Compound & Space group & System & Method & Remark & Result & experiment \\
\hline
GeSc$_2$Se$_2$Te$_2$ & Imm2, #44 & - & PET-OMat-S (machine-learned potential) & - & formation energy -1.0 eV per atom & - \\
Y$_2$Sc$_2$Si$_3$ & P$\bar{6}$m2, #187 & (11$\bar{2}$0) face, 11.8 Å film & PET-OMat-S (machine-learned potential) & - & surface energy 0.9 J/m² & - \\
ordered Zr$_{0.4}$Ti$_{0.6}$N & C2/m, #12 & neutral antisite Zr on the Ti sublattice (site 1 of 2), 30-atom cell, from the pure elements & DFT-PBE & doubtful: it includes the strain energy of another functional's geometry & formation energy 0.3 eV & - \\
ScHO$_2$ & Cmc2$_1$, #36 & 2D form, 1 layer & r2SCAN+D3(BJ) & - & hole mass (harmonic mean over directions) 0.761 m_e & - \\
Pb3CdSeSTe2 & P1 & - & HSE06@PBE & - & calculated band gap 0.9 eV & - \\
GaAlNP & P3m1, #156 & (11$\bar{2}$0) face, 5.2 Å film & DFT-PBEsol & - & calculated band gap 1.1 eV & - \\
MnP-type NiSi & Pnma, #62 & (0 0 1) face, 11.0 Å film & DFT-PBE & - & work function 4.4 eV & NiSi (Pnma): work function 4.84 eV (approximate value) \\
NaCuSe & P4/nmm, #129 & neutral Se vacancy, 24-atom cell & DFT-PBEsol & - & mean outward shift of the defect site's first shell of neighbours -0.349 Å; largest shift of a host atom 1.162 Å & - \\
CNH$_6$F & R3m, #160 & 2D form, 1 layer & PBE+D3(BJ) & - & height between the outermost atoms 2.302 Å; lattice constant a 4.450 Å & - \\
PtCu2 & I4/mmm & (100) surface, 5.5 Å film & DFT-r2SCAN & - & mean distance to the nearest neighbour 2.508 Å; distance between the film's outermost nuclei 4.093 Å; shortest distance between two atoms 2.452 Å & - \\
ordered K$_{0.5}$Li$_{0.5}$Ta$_{0.5}$Nb$_{0.5}$O$_3$ & R3, #146 & - & MACE-MPA-0+D3(BJ) (machine-learned potential) & - & elastic constant C11 155.8 GPa; elastic constant C12 28.39 GPa; elastic constant C13 43.65 GPa; elastic constant C33 206.1 GPa; elastic constant C44 -17.94 GPa; highest zone-centre vibration of the computed cell 900.6 cm⁻¹ & - \\
ordered In$_{0.4}$Al$_{0.6}$As & R3m, #160 & - & DFT-r2SCAN & doubtful: it includes the strain energy of another functional's geometry & formation energy -0.5 eV per atom & - \\
auricupride (Cu$_3$Au) & - & - & EAM (force field) & - & volume 13 Å³ per atom & volume 13.08 Å³/atom (diffraction) \\
Na2Te & Fm-3m & (110) surface, 10.2 Å film & HSE06@PBE & - & calculated smallest direct gap 2.862 eV & - \\
WMoC & P3m1, #156 & (11$\bar{2}$0) face, 7.6 Å film & DFT-PBEsol & - & work function 4.2 eV & - \\
Ag3Sb & Pmmn & (100) surface, 4.9 Å film & DFT-PBE & - & calculated band gap 0.0 eV & bulk Ag3Sb (phase not stated): band gap 0 eV (metallic, no gap) \\